Computed values

formula & space group & system & measured & theory & result \\
\hline
B$_6$O$_{18}$PbSr$_6$Zr & #148 & - & - & r2SCAN+rVV10 & B$_0$ 58 GPa \\
Ca$_3$Mg$_3$O$_{12}$Te$_2$ & #1 & - & - & r2SCAN+rVV10 & density 4.72 g/cm³; E$_{hull}$ (compound itself excluded from the hull) 30 meV per atom; cohesive energy E$_c$ 5.10 eV per atom \\
S$_3$SbSc$_4$ & #194 & - & - & DFT (r2SCAN) & surface energy γ of the lowest-energy face in its most stable termination 0.76 J m⁻²; Φ (lowest-energy face, lowest-energy termination) 4.02 eV \\
BeHfN$_2$ (11-20) & #156 & - & - & DFT (r2SCAN) & surface energy γ 1.57 J m⁻² \\
BiMo$_2$O$_7$ & #13 & - & - & DFT (r2SCAN) & largest atomic magnetic moment 0.19 Bohr magnetons; μ$_{0M}$ 0.00 T; energy of the lowest non-ferromagnetic order relative to the ferromagnetic state -10 meV per magnetic atom \\
KLiPt4Al8 & R-3m & - & - & DFT (r2SCAN) & density 6.73 g/cm³; E$_{hull}$ (compound itself excluded from the hull) 43 meV per atom; cohesive energy E$_c$ 4.69 eV per atom; DOS at E$_F$ 0.34 per eV per atom \\
CoO$_3$Th & #62 & - & - & r2SCAN+U & B$_0$ 164 GPa \\
Al$_4$BiSb$_3$ & #121 & hydrogen at an interstitial site ($\mathrm{H_{i}}$) & - & the study of a defect (r2SCAN, against HSE06's band edges) & defect formation enthalpy at mid-gap E$_F$ under the growth conditions most favourable to the defect 1.45 eV \\
CaGe$_2$O$_5$ (201) & #55 & slab: large & - & the study of adsorption in HSE06+D4 (starting from r2SCAN's structures) & HSE06-D4 adsorption energy of OH 1.53 eV \\
CaPb$_2$Pd & #63 & - & - & DFT (r2SCAN) & rigidity modulus 17 GPa; modulus of elasticity 46 GPa \\
Ba2MgCl6 & P-3 & - & - & r2SCAN+rVV10 & rigidity modulus 17 GPa; modulus of elasticity 43 GPa \\
As$_3$Cs$_3$Mg$_2$Zn & #59 & - & - & HSE06+D3 & calculated band gap E$_g$ 1.40 eV \\
Be$_3$Cd$_4$S$_8$Zn & #7 & - & - & G0W0 with spin-orbit coupling & calculated band gap E$_g$ 3.75 eV \\
S$_5$TeW$_3$ & #12 & - & - & DFT (r2SCAN) & mean atomic volume 20.7 A^3/atom \\
GeO$_6$Sr$_2$Ti & #123 & - & - & DFT (r2SCAN) & formation energy -2.95 eV per atom \\
manganese(II) arsenate & #212 & - & Mn3(AsO4)2 (P21/c): volume 13.01 Å³/atom (293 K, diffraction) & hybrid DFT (HSE06) & mean atomic volume 11.8 A^3/atom \\